Computed values

PET-OMat-S (machine-learned potential) predicts that Zn3TlFeO6 [R3m] has a volume per atom of 13 Å^3/atom.
PBEsol predicts that monoclinic GaB5N3P3 [Cm] has a volume per atom of 10 Å^3/atom.
PET-OMat-S+D3(BJ) (machine-learned potential) gives cubic rubidium vanadium bromide (RbVBr6) [F-43m] (+4.5% uniaxial strain along [001]) a volume per atom of 34 Å^3/atom.
MACE-MPA-0 (machine-learned potential) predicts that monoclinic Rh-Ni-Pt compound RhNi2Pt2 [C2/m] has a volume per atom of 14 Å^3/atom.
LDA gives tetragonal hafnium germanide (Hf2Ge) [I4/mcm] (+1.6% biaxial strain in the (110) plane) a volume per atom of 19 Å^3/atom.
BEEF-vdW predicts that Hf3ZrP4 [P3m1] has a volume per atom of 18 Å^3/atom.
PBEsol gives Ti4CrMoFe2 [P4/mmm] a volume per atom of 13 Å^3/atom.
WC gives HgSiSe [P3m1] (at 3 GPa) a volume per atom of 20 Å^3/atom.
SevenNet-0 (machine-learned potential) gives tetragonal V-W-Cr compound V5W2Cr [I4/mmm] (at 12 GPa) a volume per atom of 13 Å^3/atom.
As measured, H2TeNF5 (P21) has a volume of 12.69 Å³/atom (160 K, diffraction). rev-vdW-DF2 gives monoclinic H2TeNF5 [P21] a volume per atom of 12 Å^3/atom.
TM predicts that cubic Mo-Ni compound MoNi7 [Fm-3m] (remark: doubtful) has a volume per atom of 11 Å^3/atom.
PBEsol predicts that BaV3O8 [C2/m] (-1% biaxial strain in the (001) plane) has a volume per atom of 15 Å^3/atom.
LDA gives tetragonal manganese cobalt antimonide (MnCo5Sb) [P4/mmm] a volume per atom of 12 Å^3/atom.
Measurements on SnSe2 (P-3m1) find a volume of 25.64 Å³/atom (diffraction). HSE06+D3 predicts that monoclinic tin selenide (SnSe2) [P21/c] has a volume per atom of 34 Å^3/atom.
PET-OMat-S (machine-learned potential) gives monoclinic Cd6SSe4Te [Cm] (at 4.5 GPa) a volume per atom of 23 Å^3/atom.
Experiment gives GeS2 (I-42d) a volume of 22.88 Å³/atom (diffraction). r2SCAN gives trigonal GeS2 [P3121] a volume per atom of 23 Å^3/atom.
PET-OMat-S (machine-learned potential) gives CaPb3Ge2O8 [C2] a volume per atom of 16 Å^3/atom.
Experiment gives unstrained VSi2 (P6422) a volume of 12.82 Å³/atom (diffraction). CHGNet 0.3.0 (machine-learned potential) gives C40 VSi2 (+1% biaxial strain in the (11-20) plane) a volume per atom of 13 Å^3/atom.
LDA+U gives Cs2NpBr6 [Fm-3m] a volume per atom of 34 Å^3/atom.
r2SCAN+D3(BJ) predicts that triclinic C10Br22 [P-1] (-1.6% biaxial strain in the (100) plane) has a volume per atom of 25 Å^3/atom.
Experimentally, C2H2N6O4 (P21/c) at ambient pressure has a volume of 11.47 Å³/atom (293 K, diffraction). rVV10 predicts that monoclinic C2H2N6O4 [P21/c] (at 6 GPa) has a volume per atom of 9 Å^3/atom.
PBEsol gives rhombohedral B5P2AsSb2 [R3m] (R3m order with 12% unlike pairs) a volume per atom of 14 Å^3/atom.
r2SCAN+D3(BJ) predicts that Al3Se4 [R-3m] has a volume per atom of 21 Å^3/atom.
Measurements on unstrained AgHgSI (Pmma) find a volume of 29.06 Å³/atom (diffraction). r2SCAN predicts that AgHgSI [Pmma] (+0.8% biaxial strain in the (001) plane) has a volume per atom of 30 Å^3/atom.